Calculated properties

Crystal, Symmetry, Case, Method, Remark, Result, lab value
Hf5Al2C3, R-3m, at a pressure of 4 GPa, PBE, -, volume change -2.520 %, -
CdSeMoO6, -, "2D sheet, -1.5% in-plane biaxial strain", r2SCAN, -, computed band gap 3.80 eV, -
W3MoO12, Pmm2, -3% biaxial strain in the (001) plane, HSE06@PBE, -, computed band gap 1.98 eV, -
rhodium aluminide (RhAl), Pm-3m, using the NiAl cell parameters, revPBE, -, electronic density of states near the Fermi level (within about 0.2 eV) 0.202 states/eV per atom; mean Fermi velocity ⟨vF⟩ 6.800 10⁵ m/s, -
ordered Hf0.5Ti0.5O2, Pnc2, ε_biax = -1.2% in the (001) plane, PBEsol, -, harmonic mean of the directional hole effective masses 1.232 m0; energy relative to the unstrained structure 3.521 meV per atom; average in-plane stress (σxx + σyy)/2 (tensile > 0) -4.186 GPa, -
Sr2TiNbO6, P4/mmm, -, MACE-MPA-0 (machine-learned potential), without LO-TO splitting, top zone-centre optical mode 643 cm^-1, -
strontium selenite (SrSeO3), P2_1/m, -, PET-MAD-S 1.6 (machine-learned potential), -, mean atomic volume 15.3 Å³/atom, "volume = 15.29 Å³/atom (295 K, diffraction)"
4H-silicon carbide, P6_3mc, at a pressure of 10 GPa, GFN1-xTB (tight binding), -, lowest optical-branch frequency at the BZ center (negative for an imaginary mode) 167.5 cm^-1, -
La2ScAlO6, R-3, -, HSEsol, -, computed band gap 6.17 eV, -
Li2BaTa2O7, I4/mmm, -, r2SCAN, -, electron effective mass m* 0.45 m0, -
lithium bismuthide (Li3Bi), P6_3/mmc, "ε = +2.4% along [11-20], all other strain components zero", vdW-DF-C09, -, computed band gap 0.44 eV, unstrained Li3Bi (Fm-3m): band gap = 0.7 eV (thermal gap)
InN, F-43m, -2% biaxial strain in the (001) plane, GFN1-xTB (tight binding), -, energy relative to the unstrained structure 4.648 meV per atom; average in-plane stress (σxx + σyy)/2 (tensile > 0) -2.142 GPa, -